Calculations on K2SiN2 (I-42d) with AFQMC on cohesion (against r2SCAN) yield an auxiliary-field quantum Monte Carlo correction to the cohesive energy of 0.03 eV/atom.
With r2SCAN meta-GGA, we obtain for Ca₂TiO₄ (No. 139) a bulk elastic modulus of 155 GPa.
With HSE06 hybrid DFT, we obtain for Li₂Fe(CO₃)₂ (No. 14) a calculated minimum direct band gap of 4.27 eV and a D_calc of 2.22 g/cm^3.
With HSE06 hybrid DFT, we obtain for LiCuO (No. 139) a calculated minimum direct band gap of 3.00 eV.
Calculations on CdBe₂Se₃ (No. 36) with r2SCAN+rVV10 yield a V/N of 20.1 Å³ per atom.
Calculations on ZnTa₂N₄ (No. 227) with G0W0 from r2SCAN, before the exciton yield a calculated G0W0 band gap without excitonic effects of 1.11 eV.
With r2SCAN meta-GGA, we obtain for Y₅GeSe₄ (No. 87) a ΔHf of -1.91 eV/atom.
Calculations on a (109) slab of TbPtGe₂ (No. 71) with r2SCAN meta-GGA yield an E_surf of 1.17 J m-2.
Calculations on Cr4Al (I4/m) with r2SCAN meta-GGA yield a magnetization M of 0.00 μB per atom.
Calculations on TcSi (No. 198) with r2SCAN+DMFT at 600 K with a fixed double counting, paramagnetic yield a charge gap of the paramagnetic DMFT solution of 0.0 eV, a m*/m_band (DMFT) of 1.16, a linear specific-heat coefficient γ (DMFT, per f.u.) of 3.5 mJ/(mol K²), a largest instantaneous local magnetic moment along one axis from DMFT of 1.64 Bohr magnetons and a largest persistent on-site moment along one axis in the paramagnetic DMFT solution of 0.13 Bohr magnetons.
Calculations on ZnTi₆N₄ (No. 63) with r2SCAN+DMFT at 600 K yield a magnetic-ion character at the poorer band edge in DMFT, set to 0 if gapless or if a wide band determines the gap of 0.00 %.
With r2SCAN+U, we obtain for Gd₂NiO₄ (No. 139) a V/N of 12.3 Å³ per atom.
With r2SCAN meta-GGA, we obtain for a (112) slab of Ti₂Ni (No. 139) (ISPIN = 1) a work function of 3.70 eV.
Calculations on Mg3BN3 (P63/mmc) with r2SCAN+rVV10 yield a V/N of 12.3 Å³ per atom. Experiment gives it a volume of 12.46 Å³/atom (diffraction).
Calculations on a (001) slab of Sr₃Cu₂Sc₂O₅S₂ (No. 139) with r2SCAN meta-GGA yield an E_vac − E_VBM of 5.20 eV.
Calculations on NaInTe₂ (No. 140) with r2SCAN+rVV10 yield a D_calc of 5.29 g/cm^3, a signed distance to the hull of all other phases (positive above) of -20 meV atom⁻¹ and an E_coh per atom of 2.93 eV/atom.
Calculations on a (102) slab of LaPdPtGa₂ (No. 129) with r2SCAN meta-GGA yield an E_surf of 1.24 J m-2.
Calculations on the (02-21) surface of V8Co (R-3) with r2SCAN meta-GGA yield an E_surf of 2.80 J m-2.
Calculations on CdAl₄As₄S (No. 160) with r2SCAN+rVV10 yield a V/N of 23.1 Å³ per atom.
With r2SCAN+DMFT at 600 K with a fixed double counting, paramagnetic, we obtain for Hf4NbSn3 (P-31m) (double counting: fixed, bands: r2scan, kelvin: 600) a charge gap of the paramagnetic DMFT solution of 0.0 eV, a m*/m_band (DMFT) of 1.03 and a DMFT local moment μ_loc (instantaneous) of 1.691 Bohr magnetons.
Calculations on a (201̄) slab of HfTa₃N₆ (No. 11) with r2SCAN meta-GGA yield an E_surf of 1.37 J m-2.
Calculations on Gd2MoO6 (C2/c) with r2SCAN meta-GGA yield a calculated band gap of 2.42 eV. Experimentally, it has a band gap of 3.28 eV (powder, absorption edge from reflection spectrum).
With r2SCAN meta-GGA, we obtain for In₂GeSe (No. 122) a ΔHf of -0.34 eV/atom.
Calculations on Nb3Ga2 (P4/mbm) with r2SCAN meta-GGA yield a calculated band gap of 0.00 eV.